DFT results

Calculations on Ba₃Cr₂S₇ (P2₁/m, #11) with DFT (r2SCAN) yield an atomic volume of 27.2 Å³/atom.

With r2SCAN+rVV10, we obtain for ZrWMoO₇ (Cm, #8) an atomic volume of 13.6 Å³/atom.

With DFT (r2SCAN), we obtain for IrIn₂ (Fddd, #70) an atomic volume of 20.0 Å³/atom.

With rev-vdW-DF2, we obtain for (CH3F)2(Cl2) (C2/m) an atomic volume of 13.4 Å³/atom.

With DFT (r2SCAN), we obtain for Pb₇C₂ (P2₁/m, #11) an atomic volume of 26.4 Å³/atom.

Calculations on Cs₂AgAu (I4₁/amd, #141) with DFT (r2SCAN) yield an atomic volume of 51.1 Å³/atom.

Calculations on K₂Co₂O₃ (C2/m, #12) with DFT (r2SCAN) yield an atomic volume of 17.2 Å³/atom.

Calculations on Sr3VO5 (I4/mcm) with r2SCAN+U yield an atomic volume of 14.2 Å³/atom.

Calculations on Ba₂TiSiP₄ (Fddd, #70) with DFT (r2SCAN) yield an atomic volume of 26.4 Å³/atom.

With DFT (r2SCAN), we obtain for Cu₂RhTiO₆ (R3̄m, #166) an atomic volume of 10.2 Å³/atom.

Calculations on La₂SiN₂S₂ (P1̄, #2) with r2SCAN+rVV10 yield an atomic volume of 21.2 Å³/atom.

Calculations on P4O9 (Pnma) with r2SCAN+rVV10 yield an atomic volume of 12.6 Å³/atom.

Calculations on VN (P4₂/mcm, #132) (no spin) with DFT (r2SCAN) yield an atomic volume of 8.6 Å³/atom. In experiments on VN (Fm-3m), the volume is 8.79 Å³/atom (diffraction).

Calculations on NiGe₂O₅ (P1̄, #2) with r2SCAN+U yield an atomic volume of 10.4 Å³/atom.

Calculations on AgMn₂AlTe₄ (C2, #5) with r2SCAN+rVV10 yield an atomic volume of 28.6 Å³/atom.

Calculations on SrYAlTiO6 (P21) with DFT (r2SCAN) yield an atomic volume of 11.0 Å³/atom.

Calculations on Sc₂ZrTaN₅ (Pbam, #55) with DFT (r2SCAN) yield an atomic volume of 11.6 Å³/atom.

With r2SCAN+rVV10, we obtain for Ti₂OSe₂ (Pnma, #62) an atomic volume of 16.8 Å³/atom.

With r2SCAN+rVV10, we obtain for Nd₂Pd₃Sb₄ (Pcca, #54) an atomic volume of 22.9 Å³/atom.

Calculations on PdNbO₄ (P2₁/c, #14) (no spin) with DFT (r2SCAN) yield an atomic volume of 11.5 Å³/atom.

Calculations on Ru2AgP3 (Pnma) with r2SCAN+rVV10 yield an atomic volume of 14.9 Å³/atom.

Calculations on monoclinic YNiO₃ with r2SCAN+U yield an atomic volume of 10.6 Å³/atom.

With DFT (r2SCAN), we obtain for CuHfVO5 (Pnma) an atomic volume of 13.0 Å³/atom.

With hybrid DFT (HSE06), we obtain for LiCdGaTe3 (C2221) an atomic volume of 31.7 Å³/atom.

Calculations on MgTi₂V₂N₅ (C2/m, #12) with DFT (r2SCAN) yield an atomic volume of 9.3 Å³/atom.

With r2SCAN+rVV10, we obtain for AcAgPo2 (R-3m) an atomic volume of 35.1 Å³/atom.

With DFT (r2SCAN), we obtain for layered LiTiO₂ (R3̄m, #166) an atomic volume of 9.1 Å³/atom.

With r2SCAN+rVV10, we obtain for SmScS3 (Cmcm) an atomic volume of 21.0 Å³/atom.

With r2SCAN+U, we obtain for MnFeV₂O₈ (P1, #1) an atomic volume of 10.0 Å³/atom.

With r2SCAN+rVV10, we obtain for Nb₂MoO₇ (C2/c, #15) an atomic volume of 11.7 Å³/atom.

Calculations on SrSb2 (P21/m) with r2SCAN+rVV10 yield an atomic volume of 31.9 Å³/atom.

With DFT (r2SCAN), we obtain for GaTaO4 (I41/a) an atomic volume of 10.0 Å³/atom.